Simulation summary

* Li3CoAs2O8 [P21/c, no. 14]: r2SCAN maximum local spin moment 1.880 μB
* CoZnO2 [P3m1, no. 156]: PW91 (remark: not the ground state) maximum local spin moment 2.479 μB
* Cd2Fe2Ta2O9 [P-3c1]: r2SCAN maximum local spin moment 3.690 μB
* Eu6Pd7Al16 [Fm-3m, no. 225]: PBE+U maximum local spin moment 6.770 μB
* silver chromium diselenide [R3m, no. 160], +1% isotropic strain within the (0001) plane: PBE maximum local spin moment 2.854 μB, total energy per atom referenced to zero strain 1.158 meV per atom, mean in-plane stress σ∥ (positive = tensile) 0.856 GPa; vs experiment: unstrained AgCrSe2 (layered R3m, ordered Ag): ordered moment 2.58 μB (for Cr, 1.5 K, neutron powder diffraction)
* iron(III) oxyfluoride [Pmn21, no. 31], -2.4% isotropic strain within the (001) plane: LDA maximum local spin moment 3.775 μB; vs experiment: unstrained FeOF (tetragonal, P42/mnm): ordered moment 4.8 μB (for Fe, neutron diffraction)
* MnGa4 [Im-3m, no. 229]: PBEsol maximum local spin moment 1.224 μB; vs experiment: ordered moment 0.8 μB (cubic PtHg4 type, for Mn, 1.5 K, neutron powder diffraction)
* vanadium(IV) sulfide, sheet, lattice fixed to that of WS2: PBE maximum local spin moment 1.155 μB
* Fe3NiN [Pm-3m, no. 221]: r2SCAN (remark: doubtful: the result may have an error that comes from the set-up or the analysis) maximum local spin moment 2.625 μB
* Sr2ScVO5 [Ima2, no. 46]: PBE+U maximum local spin moment 1.880 μB
* V2CrMnO6 [P21/m, no. 11]: PBE+U maximum local spin moment 4.590 μB
* Gd9Co7In14 [Fm-3m, no. 225]: PBE+U maximum local spin moment 7.050 μB